Computed values

## V5S8 (pentavanadium octasulfide) [#12]
DFT-r2SCAN results
lattice constant a: 11.36 Å
lattice constant b: 6.684 Å
lattice constant c: 8.005 Å
measured: b = 6.65 Å (powder X-ray diffraction, on the paper's own axes)